[r2SCAN] CoHg2La6 (Amm2): volume = 29.9 Å³ per atom
[r2SCAN+rVV10] Mg2P2Se6 (R-3): volume = 23.9 Å³ per atom [measured: volume = 23.91 Å³/atom (diffraction)]
[r2SCAN] GeMg2N4Sn (Pc): volume = 12.8 Å³ per atom
[vdW-DF-cx] Ca2IrLa (Cmcm): volume = 29.9 Å³ per atom
[r2SCAN+rVV10] GaTe4Y5 (I4/m): volume = 28.5 Å³ per atom
[r2SCAN+rVV10] Ga2MoO6 (P4_2/mnm): volume = 10.2 Å³ per atom
[r2SCAN] CaSiF6 (Fm-3m): volume = 15.2 Å³ per atom
[r2SCAN] C2V5 (C2/c): volume = 10.6 Å³ per atom
[HSE06] C40 chromium disilicide: volume = 11.4 Å³ per atom [measured: volume = 12.02 Å³/atom (diffraction)]
[r2SCAN+rVV10] HfOSc3 (P4/mmm): volume = 18.5 Å³ per atom
[r2SCAN] Pb3O2Se (Cmcm): volume = 24.8 Å³ per atom
[r2SCAN+rVV10] HgGe2Sb2 (R-3m): volume = 25.0 Å³ per atom
[r2SCAN] marcasite-type ruthenium diantimonide: volume = 21.5 Å³ per atom [measured: volume = 21.05 Å³/atom (diffraction)]
[HSE06+D3] AlSbSeZn (R3m): volume = 25.3 Å³ per atom
[r2SCAN+rVV10] Ge8Pd21 (I4_1/a): volume = 14.8 Å³ per atom
[r2SCAN] monoclinic lutetium oxide (C2/m): volume = 12.8 Å³ per atom [measured: Lu2O3 (I213): volume = 14.02 Å³/atom (diffraction)]
[r2SCAN] AlB2 (aluminum diboride) (P6/mmm): volume = 8.4 Å³ per atom
[PBEsol] As2OSrTi2 (P4/mmm): volume = 18.3 Å³ per atom
[r2SCAN] Ca10Al6Ge9 (R-3m): volume = 23.4 Å³ per atom
[r2SCAN] Hf(SO4)2 (Pnma): volume = 11.6 Å³ per atom
[r2SCAN+U] CuF4Na2 (P2_1/c): volume = 12.0 Å³ per atom [measured: volume = 12.26 Å³/atom (diffraction)]
[HSE06] PbS4Sc2 (Pnma): volume = 21.6 Å³ per atom [measured: volume = 21.40 Å³/atom (diffraction)]
[HSEsol] Ag2HgSiTe4 (I-4): volume = 30.5 Å³ per atom
[PBEsol] LaRuSi3 (I4mm): volume = 17.7 Å³ per atom